Calculated properties

DFT (PBE) predicts that LaZrTaO6 [P312] has a calculated smallest direct gap of 4.221 eV.
DFT (PBE) gives Al1 B1 S4 Zn1 [I-4] a calculated smallest direct gap of 3.119 eV.
DFT (PBEsol) gives LuScSi2O7 [C2] a calculated smallest direct gap of 4.853 eV.
DFT (LDA) predicts that Hf3 O8 Zr1 [Amm2] (under uniaxial strain of -2.4% in the [010] direction, other dimensions fixed) has a calculated smallest direct gap of 4.461 eV.
B3LYP predicts that Ga1 In1 O4 Zn1 [R3m] has a calculated smallest direct gap of 3.292 eV. In experiments on Ga1 In1 O4 Zn1 (R-3m), the band gap is 3.27 eV (powder, optical gap).
AM05 predicts that cubic BaTiO3 [Pm-3m] has a calculated smallest direct gap of 1.878 eV. When it is measured, the band gap is 3.41 eV (thermal gap from high-temperature equilibrium conductivity (above 600 C), conductivity minimum vs PO2).
HSE06@PBE gives O5 Sb1 Ta1 [I4mm] a calculated smallest direct gap of 3.678 eV.
DFT (PBEsol) gives Ge1 Si2 Sn1 [P31m] (-1% isotropic strain within the (0001) plane) (remark: doubtful: the gap is so narrow that the bands may be crossed or inverted) a calculated smallest direct gap of 0.429 eV.
GW (G0W0@PBE) predicts that rutile MgF2 (at 7.5 GPa) has a calculated smallest direct gap of 11.93 eV. Experiment gives MgF2 (P42/mnm) at ambient pressure an optical gap of 11.8 eV (single crystal, approximate one-photon absorption edge).
PBE+D3 gives Ga4 S1 Se3 [P3m1] a calculated smallest direct gap of 0.934 eV.
DFT (PBE) gives Al1 In3 N6 Sc2 [Pmm2] a calculated smallest direct gap of 1.176 eV.
DFT (PBE) predicts that Mg4SiGe [P4/mmm] (-1.5% uniaxial strain along [100]) (remark: doubtful: the cell isn't fully relaxed) has a calculated smallest direct gap of 0.198 eV.
PW91 gives Al3 Ga1 In2 N6 [P3m1] a calculated smallest direct gap of 2.397 eV.
DFT (PBE) predicts that LaBeSbO [P4/nmm] has a calculated smallest direct gap of 0.504 eV.
DFT (PBE) gives As1 In3 P2 [Cc] (under uniaxial strain of -1% in the [001] direction) a calculated smallest direct gap of 0.283 eV.
PBE+D3 gives Ga1 La1 O4 Sr1 [I4mm] (+1.5% isotropic strain within the (110) plane) a calculated smallest direct gap of 3.465 eV.